* Hf$_2$V$_3$Si in P6$_3$/mmc: r²SCAN magnetic moment per atom 0.18 μB/atom
* ordered GaSb$_{0.125}$As$_{0.875}$ in C2: r²SCAN magnetic moment per atom 0.00 μB/atom
* Mo2CoAs3 in Pnma: r²SCAN B$_0$ 137 GPa
* SrCaN in F-43m, (1 0 0) facet: r2SCAN+rVV10 surface energy per unit area 0.56 J/m²
* Ba$_2$LaC$_{10}$O$_3$ in P2$_1$/c: r²SCAN E$_{form}$ -1.12 eV atom⁻¹
* Nb$_5$Si$_2$S$_4$ in I4/mcm: r²SCAN mass per unit volume 4.48 g/cm³, signed distance to the hull of all other phases (positive above) 271 meV per atom, cohesive energy 5.66 eV atom⁻¹, DOS(E$_F$) 0.48 per eV per atom
* Cs4Fe5Ge4Si3O24 in P-1: r2SCAN+U (remark: the magnetic order is undecided) largest atomic magnetic moment 3.81 μ_B, saturation magnetisation μ_0M_s 0.00 T, energy of the lowest non-ferromagnetic order relative to the ferromagnetic state -33 meV per magnetic atom
* Hf3AlSi2 in Cmcm: r²SCAN B$_0$ 146 GPa
* Dy$_6$Ni$_{16}$Si$_7$ in Fm-3m: r²SCAN V/N 13.7 Å³ per atom
* Al$_2$GeS$_4$ in P-3m1, (0001) facet: HSE06, as a correction to r2SCAN+rVV10 E$_{vac}$ − E$_{VBM}$ (HSE06) 4.94 eV, E$_{vac}$ − E$_C$ (HSE06) 3.01 eV
* NiO(OH)$_2$ in P2$_1$2$_1$2$_1$: r2SCAN+U, with faces that a learned potential relaxed and DFT didn't formation energy of a 5 nm nanoparticle from MLIP-relaxed slabs (no DFT relaxation) -0.803 eV atom⁻¹
* CoNi$_5$Al$_2$ in I4/mmm: r²SCAN V/N 11.1 Å³ per atom
* PdTe5 in P2/m: r2SCAN+rVV10 mass per unit volume 7.19 g/cm³, signed distance to the hull of all other phases (positive above) 29 meV per atom, cohesive energy 2.97 eV atom⁻¹, DOS(E$_F$) 0.38 per eV per atom
* IrCu in P6$_3$/mmc, (10-10) facet, slab: large: r²SCAN ΔE$_{ads}$(H$_2$O) at the r²SCAN level -0.70 eV, ΔE$_{ads}$(NH$_3$) at the r²SCAN level -1.32 eV, E$_{ads}$(H$_2$O) − E$_{ads}$(NH$_3$) (r2SCAN) 0.62 eV
* CdSiAs2 in Pna21, start: r²SCAN: GW (G₀W₀@r2SCAN) calculated VBM–CBM gap 1.63 eV [observed: CdSiAs2 (I-42d): band gap = 1.6 eV]
* Bi$_2$CdSe$_4$ in Fd-3m: r2SCAN+rVV10 magnetic moment per atom 0.00 μB/atom
* Hf$_5$BSb$_3$ in P6$_3$/mcm, (21-30) facet: r²SCAN surface energy per unit area 1.23 J/m²
* ScPd$_7$ in I4/mmm, (1 1 4) facet: r²SCAN surface energy per unit area 1.57 J/m²
* AgIrO3 in P-1, (001) surface, slab: large: r²SCAN r²SCAN adsorption energy of O 3.71 eV, ΔE$_{ads}$(OOH) at the r²SCAN level 4.25 eV, difference in adsorption energy (O minus OOH) at the r2SCAN level -0.54 eV
* Al$_2$Si$_2$O$_7$ in P-1: r²SCAN elastic shear modulus 89 GPa, E 224 GPa
* ordered CoGe$_{0.3}$Si$_{0.7}$ in Pmc2$_1$: r²SCAN elastic shear modulus 123 GPa, E 301 GPa
* LuGe in Cmcm: r²SCAN V/N 20.9 Å³ per atom
* Ba$_2$PdGeSi$_2$ in Pmm2: r2SCAN+rVV10 V/N 25.9 Å³ per atom
* K4PbI6 in R-3c, interstitial H: the study of a defect in DD-RSH-CAM (on r2SCAN+rVV10's structures) DD-RSH-CAM acceptor transition level of the defect relative to the valence band maximum 2.48 eV, deepest defect level from the nearest band edge (DD-RSH-CAM) 2.48 eV, DD-RSH-CAM donor level of H$_i$ below the conduction band minimum 2.58 eV